Computed values

With r2SCAN, we obtain for a (11-23)-oriented surface of RhPdO2 delafossite a WF of 4.84 eV.
Calculations on a (31-1)-oriented surface of Sc5Ge2 in C2/c, No. 15 with r2SCAN yield a surface energy per unit area of 1.37 J/m^2.
With a hydrogen-like model (on r²SCAN+rVV10's band mass), we obtain for interstitial F in BiIn3S4 in Cc (remark: a hydrogen-like estimate) an EC − ED of 0.01 eV and a trap depth of the deepest defect level, relative to the nearest band edge of 0.01 eV.
With r2SCAN, we obtain for the (111) surface of HfO2 in Pbcn a surface energy per unit area of 1.46 J/m^2.
With r²SCAN+rVV10, we obtain for Li2CdSnSe4 in I-42m a calculated bandgap of 1.66 eV. In experiments on Li2CdSnSe4 (Pna21), the band gap is 2.2 eV (powder, diffuse reflectance).
Calculations on Zr6Pd7Ga16 in Fm-3m with r2SCAN yield a magnetization M of 0.00 μB per atom.
Calculations on monoclinic NbGdO4 with r2SCAN yield a particle elongation (Gibbs–Wulff construction) of 1.07, an equilibrium crystal shape (ECS) flatness of 1.36, a proportion of the equilibrium particle surface occupied by the dominant facet type of 29 %, an area-averaged γ of the equilibrium crystal shape (ECS) of 1.05 J/m^2, a 5 nm particle formation energy of -3.303 eV atom⁻¹ and an ECS sphericity of 0.912.
Calculations on Ti2Sc2N3 in R-3m, No. 166 with r2SCAN yield a volume per atom of 11.8 A^3/atom.